formula & space group & case & method & result & experimental value \\
\hline
Rb$_{3}$SbSeTe$_{3}$ & R3m & - & PET-OMat-S (machine-learned potential) & shear modulus (VRH average) 4.59 GPa; Young's modulus E in the Hill approximation 11.85 GPa; elastic constant C$_{11}$ 16.19 GPa; elastic constant C$_{12}$ 7.16 GPa; elastic constant C$_{13}$ 4.34 GPa; elastic constant C$_{33}$ 20.83 GPa & - \\
Magnéli phase V$_{8}$O$_{15}$ & - & +0.75% uniaxial strain along [010] & SevenNet-l3i5 (machine-learned potential) & volume per atom 11 Å^3/atom & unstrained V8O15 (P-1): volume = 9.90 Å³/atom (diffraction) \\
HgZn3Se2Te2 & Pmm2 & - & TASK & m$_{h}$* (harmonic average over directions) 0.284 m_e & - \\
Zr$_{3}$Se$_{5}$Te & R3 & -4.5% biaxial strain in the (0001) plane & r²SCAN+D3(BJ) & volume per atom 25 Å^3/atom & - \\